With PET-OMat-S (machine-learned potential), we obtain for In4GaPAs4 [Imm2, No. 44] a volume per atom of 27.8 Å3/atom.
With GGA-PBEsol, we obtain for ScGaAl2N4 [Cmmm, No. 65] a volume per atom of 9.4 Å3/atom.
With r²SCAN, we obtain for Sr2IrCd [Cm, No. 8] a volume per atom of 35.8 Å3/atom.
With r²SCAN, we obtain for Zn2Cd2SeTe3 [Amm2, No. 38] a volume per atom of 30.2 Å3/atom.
Calculations on GeSi2 [P3m1, No. 156] (+2.4% uniaxial strain parallel to [0001]) with GGA-PBEsol yield a volume per atom of 21.2 Å3/atom.
Calculations on VPd3 [Pm-3m, No. 221] ((111) biaxial strain, ε = +2.4%) with MEAM (force field) (remark: not the ground state) yield a volume per atom of 14.8 Å3/atom. In the lab, unstrained VPd3 (I4/mmm) shows a volume of 14.34 Å³/atom (diffraction).
With AM05, we obtain for Pb5S2Se3 [I4/mmm] (+1.5% biaxial strain in the (001) plane) a volume per atom of 28.2 Å3/atom.
With GGA-PBEsol, we obtain for ZrRhNiGa [F-43m, No. 216] a volume per atom of 14.7 Å3/atom.
With BEEF-vdW, we obtain for Co2NiAl [P4/mmm] (at 6 GPa) a volume per atom of 11.2 Å3/atom.
With PET-OMAD-S (machine-learned potential), we obtain for Ba2SrAs2 [P-3m1, No. 164] ((0001) biaxial strain, ε = +1.5%) a volume per atom of 35.8 Å3/atom.
Calculations on SrO [P63/mmc] with rigid-ion Morse (force field) yield a volume per atom of 17.2 Å3/atom. When SrO (Fm-3m) is measured, the volume is 17.01 Å³/atom (diffraction).
With r²SCAN, we obtain for TiSiC2 [P-4m2, No. 115] (under an applied pressure of 4.5 GPa) a volume per atom of 11.5 Å3/atom.
Calculations on AgCd2AlTe4 [I-42m, No. 121] (under an applied pressure of 1.5 GPa) with GGA-PBEsol yield a volume per atom of 31.1 Å3/atom.
Calculations on SbTeSe [P-1, No. 2] with GGA-PBEsol yield a volume per atom of 28.7 Å3/atom.
Calculations on Ag2PbSe2Te [Cmc21, No. 36] with LDA yield a volume per atom of 28.7 Å3/atom.
Calculations on Ti4ZrN4 [I4/m, No. 87] ((001) biaxial strain, ε = -4.5%) with GGA-PBEsol yield a volume per atom of 10.2 Å3/atom.
With BLYP+D3(BJ), we obtain for Se [Cmcm, No. 63] (remark: doubtful: it relaxed to a cell whose proportions differ from the given one's by over 8%) a volume per atom of 28.5 Å3/atom. When Se (P21/c) is measured, the volume is 30.28 Å³/atom (diffraction).
Calculations on W3Rh [Fm-3m, No. 225] with PET-OMat-S (machine-learned potential) yield a volume per atom of 15.8 Å3/atom.
With MACE-MPA-0 (machine-learned potential), we obtain for Sr2IrZnC [P4/mmm, No. 123] a volume per atom of 24.2 Å3/atom.
With r²SCAN, we obtain for Sc2Cu2Zn [Immm] a volume per atom of 16.7 Å3/atom.
With vdW-DF3-opt2, we obtain for MgYCu2Ga2 [P-3m1] a volume per atom of 17.2 Å3/atom.
With r²SCAN, we obtain for CuAu-ordered GaAlAs2 ((100) biaxial strain, ε = -1.5%) a volume per atom of 22.3 Å3/atom.
With GGA-PBEsol, we obtain for Ti2MoCN2 [I4/mmm] a volume per atom of 9.6 Å3/atom.
Calculations on WNbGe2Si2 [Cm, No. 8] with r²SCAN yield a volume per atom of 14.8 Å3/atom.
With optB88-vdW, we obtain for CsK2I3 [P-3m1] a volume per atom of 47.4 Å3/atom.
With PET-OMAD-S+D3(BJ) (machine-learned potential), we obtain for BeZn4S5 [I-4m2, No. 119] a volume per atom of 17.6 Å3/atom.
Calculations on ScO2 [P-1, No. 2] with GGA-PBEsol yield a volume per atom of 10.8 Å3/atom.
With PET-OMat-S+D3(BJ) (machine-learned potential), we obtain for RbKLi2Te2 [P4mm, No. 99] a volume per atom of 29.7 Å3/atom.
With SG4, we obtain for Ag2ScGaSSe3 [P1, No. 1] a volume per atom of 24.2 Å3/atom.
With GGA-PBEsol, we obtain for CdInSbSe [R3m, No. 160] a volume per atom of 31.6 Å3/atom.
Calculations on Au3Ag4 [Immm, No. 71] (+2.4% uniaxial strain parallel to [010]) with HSEsol yield a volume per atom of 16.9 Å3/atom.
Calculations on In4N3P [Pm] with GGA-PBEsol yield a volume per atom of 17.6 Å3/atom.